First-principles data

Task: estimate the DFT (PBEsol) result for InGaAlP3 in P3m1.
Answer: calculated smallest direct gap 1.079 eV

Task: estimate the HSE06@PBE result for KO3Cl in Pnma.
Answer: calculated smallest direct gap 7.256 eV
In the lab, KO3Cl (P21/m) shows a band gap of 8.0 eV (reflection and photoemission yield spectra).

Task: estimate the PBE0@PBE result for a (110)-oriented film of aluminum arsenide (AlAs) (about 12 Å thick).
Answer: calculated smallest direct gap 2.926 eV

Q: What does revPBE give for chalcopyrite CuInS2 in I-42d (remark: doubtful: the gap is so narrow that the bands may be crossed or inverted)?
A: The calculated smallest direct gap is 0.087 eV.
Experimentally, it has a band gap of 1.53 eV (bulk).

Q: What does GLLB-SC give for a (0001)-oriented film of SrCd2P2 (about 15 Å thick (on the ordered crystal's own axes))?
A: The calculated smallest direct gap is 1.578 eV.

Q: What does WC give for the (001) surface of orthorhombic LaScO3 in Pnma (11.3 Å film)?
A: The calculated smallest direct gap is 3.643 eV.
As measured, bulk LaScO3 (Pnma) has a band gap of 6.0 eV (onset of optical conductivity).

Task: estimate the hybrid DFT (HSE06) result for ordered Sc0.5Al0.5N (11-20) in P3m1 (10.0 Å film).
Answer: calculated smallest direct gap 3.251 eV

Q: What does HSE06@PBE give for an atomically thin sheet of molybdenum sulfide selenide (MoSeS) in P-3m1 (4 layers)?
A: The calculated smallest direct gap is 2.216 eV.

Q: What does DFT (r2SCAN) give for an atomically thin sheet of BiSb5Te9 in Cm (1 layer)?
A: The calculated smallest direct gap is 1.038 eV.

Task: estimate the HSEsol result for the (10-11) face of titanium dioxide (TiO2) in P6_222 (3.9 Å film).
Answer: calculated smallest direct gap 4.239 eV
Measurements on bulk TiO2 (anatase, I41/amd) find a smallest direct gap of 3.98 eV (experiment quoted from earlier work).

Task: estimate the DFT (PBE) result for ordered Ga0.8Al0.2Sb (11-20) in R3m (8.7 Å film).
Answer: calculated smallest direct gap 1.137 eV
Experimentally, Ga0.8Al0.2Sb (alloy, F-43m) has a band gap of 0.94 eV (300 K, cast ingot, p-type 8.6e17 to 2.8e18 cm-3, optical).

Task: estimate the HSE06@PBE result for beta-silicon nitride (0001) (4.4 Å film).
Answer: calculated smallest direct gap 2.749 eV
As measured, bulk Si3N4 (cubic spinel, Fd-3m) has a band gap of 4.8 eV (powder, soft X-ray absorption and emission spectroscopy).

Q: What does DFT (LDA) give for ordered W0.5Mo0.5O3 in Amm2 (remark: doubtful: the gap is so narrow that the bands may be crossed or inverted)?
A: The calculated smallest direct gap is 0.897 eV.

Q: What does DFT (PBEsol) give for GaCl2 in Pnna?
A: The calculated smallest direct gap is 3.413 eV.

Q: What does HSE06@PBE give for an atomically thin sheet of ordered InTe0.5Se0.5 in Cm (1 layer)?
A: The calculated smallest direct gap is 2.146 eV.

Q: What does DFT (LDA) give for the (100) face of zinc oxide (ZnO) in P4_2/mnm (11.2 Å film)?
A: The calculated smallest direct gap is 0.968 eV.
Measurements on bulk ZnO (wurtzite, P63mc) find a band gap of 3.37 eV (bulk).

Task: estimate the PBE0@PBE result for Rb4PtPdC4 (11-20) in P-3m1 (5.3 Å film).
Answer: calculated smallest direct gap 2.118 eV

Task: estimate the DFT (PBE) result for the (10-10) face of indium nitride (InN) (9.3 Å film).
Answer: calculated smallest direct gap 0.345 eV
Measurements on bulk InN (wurtzite, P63mc) find a band gap of 0.7 eV (298 K, approximate).

Task: estimate the HSE06@PBE result for the (100) face of magnesium tantalate (MgTa2O6) in P4_2/mnm (4.7 Å film).
Answer: calculated smallest direct gap 5.404 eV
Experiment gives bulk MgTa2O6 (P42/mnm) a band gap of 4.28 eV (absorption edge in optical transmission).

Task: estimate the PBE+D3(BJ) result for an atomically thin sheet of ordered GeAs0.5P0.5 in Cm (1 layer).
Answer: calculated smallest direct gap 1.590 eV

Q: What does DFT (r2SCAN) give for In6Te3Se2S in Cm?
A: The calculated smallest direct gap is 0.412 eV.

Task: estimate the HSE06@PBE result for ordered W0.5Mo0.5Se2 in Cm.
Answer: calculated smallest direct gap 1.741 eV
Measurements on W0.5Mo0.5Se2 (alloy, P63/mmc) find a smallest direct gap of 1.6 eV (80 K, reflectance).

Q: What does DFT (LDA) give for a sheet of In2Ga2S3Te in Cm (1 layer)?
A: The calculated smallest direct gap is 1.003 eV.

Q: What does MS2 give for ordered GaTe0.25Se0.25S0.5 in Cm?
A: The calculated smallest direct gap is 1.384 eV.

Q: What does DFT (LDA) give for Ga2AlNAs2 (100) in I-4m2 (3.7 Å film)?
A: The calculated smallest direct gap is 0.424 eV.

Q: What does HSE03 give for the (100) face of strontium gallium tantalate (Sr2GaTaO6) in I4/m (11.1 Å film)?
A: The calculated smallest direct gap is 4.491 eV.

Q: What does DFT (LDA) give for an atomically thin sheet of MoSeTe in R3m (2 layers)?
A: The calculated smallest direct gap is 0.781 eV.

Q: What does hybrid DFT (HSE06) give for SnGe4Si in Imm2?
A: The calculated smallest direct gap is 0.630 eV.

Q: What does HSE06@PBE give for an atomically thin sheet of 2H-tungsten ditelluride in P6_3/mmc (2 layers)?
A: The calculated smallest direct gap is 1.449 eV.

Task: estimate the rev-vdW-DF2 result for ordered AlP0.2As0.8 (11-20) in R3m (4.0 Å film).
Answer: calculated smallest direct gap 2.151 eV

Q: What does hybrid DFT (HSE06) give for 3R-molybdenum disulfide?
A: The calculated smallest direct gap is 2.264 eV.

Q: What does HSEsol give for YIn2N3 in Immm?
A: The calculated smallest direct gap is 1.446 eV.